DFT results

When BaCaZnSn [No. 216] is calculated with PET-OMat-S (machine-learned potential), the heat of formation is -0.46 eV per atom.

When CaMgZn2Al [I-4m2] is calculated with r²SCAN, the atomic volume is 20.6 Å3/atom.

We ran LDA on cherepanovite (rhodium monoarsenide) and found that its heat of formation is -0.51 eV per atom.

When GeAs2Te4 [No. 166] (-1.2% biaxial strain in the (0001) plane) is calculated with r²SCAN+rVV10 (remark: without LO-TO splitting), the highest-frequency Γ mode without LO–TO splitting is 205 cm-1.

We ran HISS on SnSe (tin(II) selenide) [No. 186] and found that its calculated lowest direct bandgap is 0.387 eV. Experiment gives SnSe (orthorhombic layered, Pnma) a smallest direct gap of 1.06 eV (single crystal, 300 K, spectroscopic ellipsometry).

When ZrPtO4 [No. 109] is calculated with mBJ, the calculated electronic band gap is 2.03 eV.

When TaNbO2Br4I2 [No. 8] (+0.8% uniaxial strain along [001]) is calculated with r²SCAN+D3(BJ), the unit cell dimension a is 14.06 angstrom, the unit-cell edge length b is 3.834 angstrom, the c-axis length is 12.19 angstrom, the calculated density is 5.186 g/cm^3, the average nearest-neighbour interatomic distance is 2.328 angstrom and the shortest Br nearest-neighbour distance is 2.436 angstrom.

When Ga2Se2Te [No. 109] (+0.5% uniaxial strain along [001]) is calculated with GGA-PBEsol (remark: without LO-TO splitting), the highest-frequency Γ mode without LO–TO splitting is 283 cm-1.

We ran MACE-MPA-0 (machine-learned potential) on Sr3LaO4 [No. 12] and found that its Voigt–Reuss–Hill shear modulus is 45.45 GPa, its modulus of elasticity (Hill average) is 112.0 GPa, its maximum phonon frequency at Γ (simulation cell) is 300.8 cm-1, its Poisson's ratio from the Hill-averaged bulk and shear moduli is 0.232, its longitudinal wave speed c_L in a polycrystal is 4.947 km/s and its transverse sound velocity v_t of the polycrystalline aggregate is 2.921 km/s.

We ran HSE06 on NbCu3 [No. 129] (on the lattice of NbAu3) and found that its calculated electronic band gap is 0.00 eV.

We ran WC on Mg3SnS4 [P4/mmm] (+3.6% shear strain between [100] and [001]) and found that its DOS near E_F (about ±0.2 eV) is 0.022 states/eV per atom.

We ran r²SCAN on Sc5FeSe6 [No. 162] (on the lattice of Sc5FeTe6) (remark: doubtful: the cells may be in different spin or electronic states, so their differences needn't come from the stated change; without LO-TO splitting) and found that its highest-frequency Γ mode without LO–TO splitting is 163 cm-1.

When Y2Ge2O7 (yttrium pyrogermanate) [No. 12] is calculated with DD-RSH-CAM, the calculated electronic band gap is 7.94 eV.

We ran BEEF-vdW on TaIr [Cmcm] and found that its atomic volume is 16.7 Å3/atom. Experimentally, TaIr (Pmma) has a volume of 15.47 Å³/atom (diffraction).

We ran GAM on Sn4GeSe6 [No. 12] and found that its DOS near E_F (about ±0.4 eV) is 0.427 states/eV per atom.

We ran PET-OMat-S (machine-learned potential) on ZnCdC2N4 [R-3m] (2 + 2 superlattice) and found that its atomic volume is 12.4 Å3/atom.